Task: estimate the MACE-MPA-0 (machine-learned potential) result for Pu2O2Se (P-3m1).
Answer: isotropic shear modulus μ (Hill approximation) 51.85 GPa, VRH-averaged elastic modulus E 133.7 GPa, elastic stiffness c11 160.1 GPa, elastic stiffness c12 78.87 GPa, elastic stiffness c13 70.26 GPa and elastic stiffness c33 192.0 GPa

Q: What does PBEsol give for VCo3Ge3Si (R3)?
A: The formation energy is -0.3 eV per atom.

Task: estimate the PBEsol result for Mo2Zr2S5Te3 (P3m1) (on the lattice of Mo2W2S5Te3).
Answer: electronic density of states near the Fermi level (within about 0.4 eV) 0.416 states/eV per atom and largest on-site spin moment 0.000 μ_B

Task: estimate the MACE-MPA-0 (machine-learned potential) result for NbCo2Pb (Fm-3m).
Answer: volume 15 Å^3/atom

Q: What does rev-vdW-DF2 give for PtP (R-3m)?
A: The volume is 17 Å^3/atom.

Task: estimate the PBEsol result for Mg2Sn2HgTe5 (Cm).
Answer: mean bond length between the Mg site and its 6 nearest neighbours 2.999 Å

Task: estimate the HSE06 result for KInBa2Br6 (R3).
Answer: calculated min. direct gap 4.526 eV

Task: estimate the SevenNet-l3i5 (machine-learned potential) result for Cu4Ca2SiGeS8 (Amm2).
Answer: lowest zone-centre optic mode frequency (negative when imaginary) 39.96 cm^-1

Q: What does PET-MAD-S 1.6 (machine-learned potential) give for Si4GeSn3 (P3m1) (+1.6% biaxial strain in the (0001) plane)?
A: The strain energy E_s is 5.371 meV per atom and the direction-averaged in-plane stress σ_ip (positive for tension) is 2.026 GPa.

Q: What does LDA give for MgSb2O6 (P-421m) (remark: doubtful: it includes the strain energy of another functional's geometry)?
A: The formation energy is -2.0 eV per atom.
Experimentally, MgSb2O6 (bystromite (tetragonal), P42/mnm) has a formation enthalpy of -2.007 eV/atom (powder, 298.15 K, high-temperature oxide melt solution calorimetry).

Task: estimate the HSE06 result for GdS2 (gadolinium disulfide) (P21/c) (remark: doubtful: it includes the strain energy of another functional's geometry).
Answer: formation energy -1.9 eV per atom

Task: estimate the r2SCAN result for Si2GeSn (P2/m) (biaxially strained by +0.5% in the (010) plane).
Answer: calculated bandgap 0.0 eV

Q: What does MS0 give for a sheet of Ge2SeTe (+3% uniaxial strain along a shortest lattice vector)?
A: The EA is 3.8 eV.

Q: What does PBEsol give for CsRb3S2 (P-4m2)?
A: The volume is 39 Å^3/atom.

Task: estimate the MACE-MPA-0 (machine-learned potential) result for Ba2OsP2 (I4/mmm).
Answer: volume 31 Å^3/atom

Q: What does PET-OMat-S (machine-learned potential) give for CsPrCdSe3 (Cmcm)?
A: The volume is 35 Å^3/atom.
Measurements on it find a volume of 32.43 Å³/atom (153 K, diffraction).

Task: estimate the N12 result for anatase-type zirconia.
Answer: volume 14 Å^3/atom
As measured, ZrO2 (P21/c) has a volume of 11.70 Å³/atom (diffraction).

Task: estimate the r2SCAN result for In2Al4P3Sb3 (P3m1).
Answer: lattice parameter a 4.208 Å, lattice parameter c 20.74 Å, density 4.154 g/cm³ and mean nearest-neighbour distance 2.498 Å

Task: estimate the LDA result for RhSeSO8 (Cm).
Answer: largest on-site spin moment 0.514 μ_B

Task: estimate the optB88-vdW result for La3Te4 (R-3m) (same cell size and shape as La3Se4).
Answer: calculated bandgap 0.0 eV

Task: estimate the LDA result for NiAgSn6 (P3) (remark: doubtful: it includes the strain energy of another functional's geometry).
Answer: formation energy 0.1 eV per atom

Q: What does MACE-MPA-0+D3(BJ) (machine-learned potential) give for Ga2TeSe (P-6m2)?
A: The formation energy is -0.5 eV per atom.

Task: estimate the PBEsol+SOC result for CoPtNi2Al4 (P4mm).
Answer: total magnetic moment per atom 0.0 μB per atom

Task: estimate the r2SCAN+rVV10 result for cubic barium nickelate (same cell size and shape as SrNiO3).
Answer: electronic density of states near the Fermi level (within about 0.2 eV) 0.812 states/eV per atom and largest on-site spin moment 0.904 μ_B